Computed values

VMn2B4 (space group Immm) by r2SCAN → logarithmic volume derivative of the magnetic moment 1.44, bulk modulus under hydrostatic loading 253 GPa
BaFeRuP2 (space group I-4m2) by r2SCAN → Drude plasma frequency 1.25 eV, root-mean-square Fermi velocity 2.51 ×10⁵ m/s, λ × ρ0 85.6 ×10⁻¹⁶ Ω m², minimum plasma frequency 1.19 eV, highest plasma frequency ωp in any direction 1.28 eV, figure of merit ρλ along the optimal transport axis 75.3 ×10⁻¹⁶ Ω m²
PtTi3O (space group I4/mcm) by r2SCAN → L* (CIELAB colour) 76, redness (a*) 4, b* (CIELAB color) 2, C* value in CIELAB color space 4
Pd5YSi (space group P4/mmm) by r2SCAN → ρλ along the worst axis 34.1 ×10⁻¹⁶ Ω m²
Li2C2O4 (space group P21/c) by r2SCAN → bulk-to-shear modulus ratio 1.31, longitudinal wave velocity 5.14 km s⁻¹, vt 3.16 km s⁻¹, Debye-averaged speed of sound 3.49 km s⁻¹, Debye temperature (ΘD) 489 K, minimum lattice thermal conductivity 1.4 W m⁻¹ K⁻¹
RbCuPtSe3 (space group P21/m) by r²SCAN+rVV10 → nearest-neighbour bond length d(Cu–Se) 2.45 Å, nearest-neighbour bond length d(Pt–Se) 2.50 Å, nearest-neighbour bond length d(Rb–Se) 3.41 Å
YHoNa2Se4 (space group P2/m) by r²SCAN+rVV10 → VB1–VB2 splitting 0.00 eV
C2H6S2 (space group P21/c) by r²SCAN+rVV10 → hole eff. mass (a direction) 2.3 m0, hole effective mass along [010] 8.7 m0, effective mass of holes along c* 11 m0
Ru2K4OCl10 (space group I4/mmm) by r²SCAN+rVV10 → number of 3p electrons per potassium atom in filled states 6.0, K 3p-band center vs. VBM (occupied states) -12.18 eV, number of 4d electrons per ruthenium atom in filled states 6.3, Ru 4d-band center vs. VBM (occupied states) -2.77 eV, number of 2p electrons per oxygen atom in filled states 4.5, O 2p-band center vs. VBM (occupied states) -6.20 eV
Ga4Au3Ba2Sb (space group P-4m2) by r2SCAN → nearest-neighbour bond length d(Au–Ga) 2.61 Å, nearest-neighbour bond length d(Ga–Sb) 2.81 Å, nearest-neighbour bond length d(Ba–Ga) 3.52 Å
Zn4AuAg5 (space group C2/m) by r2SCAN → ε″ (interband, 0.5 eV) 122, ε″ (interband, 0.75 eV) 84, ε″ (interband, 1 eV) 49, ε″ (interband, 1.25 eV) 33, ε″ (interband, 1.5 eV) 23, ε″ (interband, 2 eV) 15
IrMgSc (space group P-62m) by r2SCAN → formation enthalpy -0.65 eV/atom
ZnCaO2 (space group P3121) by r²SCAN shifted to the HSE06 gap → long-wavelength refractive index 1.84, optical permittivity ε_opt 3.39, index of refraction at 589 nm 1.88, static electronic birefringence 0.004, Δn(589 nm) 0.004, constringence 30
VTl3Cs3Br8 (space group R-3m) by r²SCAN+U+rVV10 → me* 0.61 m0
SnNbTiB (space group P-6m2) by r2SCAN → cell volume per atom 16.1 A^3/atom
Rb2Nb(IO3)6 (space group R-3) by r2SCAN → Js 0.026 T
NbRb3Se4 (space group I-43m) by r²SCAN+rVV10 shifted to the HSE06 gap → direct optical absorption coefficient α at λ = 589 nm 0.00 per μm, maximum theoretical PV efficiency for a 0.5-micrometer-thick absorber (direct absorption only) 10.3 %
C10H16Ag2I4N4 (space group P-1) by r²SCAN with spin–orbit coupling → spin splitting of the valence band 0.00 meV, valence-band linear Rashba/Dresselhaus spin-splitting coefficient 0.00 eV Å, conduction-band spin splitting 0.00 meV, coefficient α of the linear-in-k spin splitting in the conduction band 0.00 eV Å
CsYGeBr6 (space group P312) by r²SCAN+rVV10 → Br quadrupolar coupling magnitude 91.7 MHz, highest ν_NQR(Br) 50.6 MHz
Rb2ZnSe2 (space group Ibam) by HSE06 → computed VBM–CBM gap 3.17 eV
AlNi (space group P213) by r2SCAN → cell volume per atom 12.0 A^3/atom [measured: AlNi (Pm-3m): volume = 11.96 Å³/atom (diffraction)]
Sc7As2Te2 (space group Imm2) by r2SCAN → D(EF) 0.49 per eV per atom
Zn8Au2Pt (space group C2/m) by r2SCAN → average Bader volume of Pt 22.0 Å^3, average Bader volume of Au 21.9 Å^3, average Bader volume of Zn 13.0 Å^3
GaSrSb (space group Pnma) by r²SCAN+rVV10 → number of 4s electrons per gallium atom in filled states 1.3, band center ε_4s − EF of occupied Ga states -6.55 eV, number of 4p electrons per gallium atom in filled states 2.1, number of 5s electrons per antimony atom in filled states 1.6, band center ε_5s − EF of occupied Sb states -9.29 eV, number of 5p electrons per antimony atom in filled states 4.3
ThNH (space group F-43m) by r2SCAN → average Bader volume of Th 19.3 Å^3, average Bader volume of N 16.7 Å^3, average Bader volume of H 7.8 Å^3
W2CuTbO8 (space group P-1) by r²SCAN shifted to the HSE06 gap (remark: 4f levels left out) → lowest photon energy with direct absorption coefficient α_dir ≥ 1 μm⁻¹ 2.81 eV, computed blueshift of the absorption onset from the bandgap 0.04 eV, lowest photon energy with direct absorption coefficient α_dir ≥ 10 μm⁻¹ 2.97 eV, direct optical absorption coefficient α at λ = 589 nm 0.00 per μm, maximum theoretical PV efficiency for a 0.5-micrometer-thick absorber (direct absorption only) 6.8 %
C12H12AuClF6N3P (space group P-1) by r²SCAN+rVV10 → number of 2p electrons per nitrogen atom in filled states 3.6, N 2p-band center vs. VBM (occupied states) -5.46 eV, number of 1s electrons per hydrogen atom in filled states 0.7, H 1s-band center vs. VBM (occupied states) -6.00 eV, number of 5d electrons per gold atom in filled states 8.9, Au 5d-band center vs. VBM (occupied states) -4.53 eV
PdFeHf2Sb2 (space group I-42d) by r2SCAN → computed aV (lowest direct gap) -1.49 eV, bulk modulus under hydrostatic loading 145 GPa
HgCaK2Sb2 (space group Ibam) by r²SCAN+rVV10 → zz component of the K electric-field-gradient tensor in its principal axis system -1.17 ×10²¹ V/m², potassium electric field gradient (EFG) asymmetry parameter 0.14, K quadrupolar coupling magnitude 1.71 MHz, highest ν_NQR(K) 0.856 MHz, zz component of the Ca electric-field-gradient tensor in its principal axis system -1.26 ×10²¹ V/m², calcium electric field gradient (EFG) asymmetry parameter 0.91
Hf2ZrCo3 (space group Cmmm) by r2SCAN → computed Eg^SOC 0.00 eV
Zn3Mg4 (space group R-3) by r2SCAN → formation enthalpy -0.05 eV/atom
Au5Cr (space group Cmmm) by r2SCAN → logarithmic volume derivative of the magnetic moment 0.15, bulk modulus under hydrostatic loading 143 GPa